When the (010) surface plane of VTiO4 (space group Cmmm) (6.5 Å thick film) is calculated with DFT-PBEsol, the E_vac − EF is 5.17 eV.
In the lab, MoSeS (P3m1) shows a band gap of 1.96 eV (film, 1 layer, 13 K, scanning tunnelling spectroscopy). When a freestanding sheet of molybdenum sulfoselenide (MoSeS) (space group P-3m1) (4-layer) is calculated with PW91, the calculated electronic band gap is 0.66 eV.
We ran DFT-PBE on the (100) surface of TiMo3CN (space group Imm2) (6.4 Å film) and found that its N(E) within ~0.2 eV of EF is 0.915 states/eV per atom.
When phosphorus replacing sulfur (P(S)) (site 1 of 5) in ordered NbWS2.5Se1.5 (space group P3m1) (1/15 substitution) is calculated with PBE+D3(BJ), the lattice constant a is 3.271 Å, the c lattice constant is 24.52 Å, the avg. dopant–NN distance (3 neighbors) is 2.437 Å and the volume change per atom is -0.074 %.
When ZnS (P63mc) is measured, the band gap is 3.84 eV (6H). When 6H-zinc monosulfide (space group P63mc) is calculated with PBE0@PBE, the calculated min. direct gap is 3.947 eV.
When nickel replacing copper (Ni(Cu)) (next to 4 Al and 4 Cu) in D03 Cu3Al (1/24 substitution) is calculated with DFT (LDA) (remark: doubtful: the k-mesh, or the interpolation on it, may be too coarse), the N(E) within ~0.4 eV of EF is 0.273 states/eV per atom.
We ran PET-OMat-S (machine-learned potential) on the (11-20) surface plane of PdNi (space group R-3m) (9.4 Å thick film) and found that its surface energy γ is 1.73 J/m².
We ran DFT-r2SCAN on a neutral sulfur antisite on the selenium site (S(Se)) (site 1 of 4) in ordered Hf0.75Ti0.25SSe (space group P3m1) (vs. pure elements, 48 atoms/cell) (remark: doubtful: it includes the strain energy of another functional's geometry) and found that its ΔEf is -0.52 eV.